LiCa2Mn2P3 (P63/mmc) | HSE06 | calculated minimum direct band gap 1.70 eV
Nd2CuAlO6 (P21/c) | HSE06 (remark: 4f levels left out) | calculated minimum direct band gap 2.52 eV
ZnGe(NH3)2(S4)S2 (#24) | HSE06 | calculated minimum direct band gap 3.89 eV | calculated density 1.34 g cm⁻³ | energy relative to the most stable decomposition products 17 meV/atom
Ca2GaSnN3 (P21/c) | r2SCAN | calculated minimum direct band gap 1.55 eV
GaAl3O6 (P-1) | HSE06 | calculated minimum direct band gap 5.98 eV | calculated band gap in the presence of spin-orbit coupling 5.81 eV; vs experiment: GaAl3O6 (alloy, R-3c): band gap 7.88 eV (film, XPS energy-loss onset)
CsPaSe3 (#62) | HSEsol | calculated minimum direct band gap 2.39 eV | calculated density 5.85 g cm⁻³ | energy relative to the most stable decomposition products 22 meV/atom
MgOs2O6 (#136) | HSE06 | calculated minimum direct band gap 1.55 eV | calculated density 8.61 g cm⁻³ | energy relative to the most stable decomposition products -95 meV/atom
InGa3N4 (Pmc21) | HSE06 | calculated minimum direct band gap 2.25 eV; vs experiment: InGa3N4 (alloy, P63mc): band gap 2.55 eV (film, 105 nm, 295 K, optical transmission)
boron sulfide (#9) | HSE06 | calculated minimum direct band gap 3.70 eV
ordered In0.5Al0.5Se (#140) | HSE06 | calculated minimum direct band gap 0.28 eV
K3Mn5Al2TiO16 (P1) | HSE06 | calculated minimum direct band gap 2.60 eV
K2O (P63/mmc) | HSE06 | calculated minimum direct band gap 3.70 eV
aluminum orthoborate (#15) | HSE06 | calculated minimum direct band gap 6.93 eV
CuSnO3 (Ibca) | r2SCAN+rVV10 | calculated minimum direct band gap 1.24 eV
Ba4CoS5 (#123) | r2SCAN | calculated minimum direct band gap 0.94 eV
NiSnSb2S6 (#14) | r2SCAN+rVV10 | calculated minimum direct band gap 1.16 eV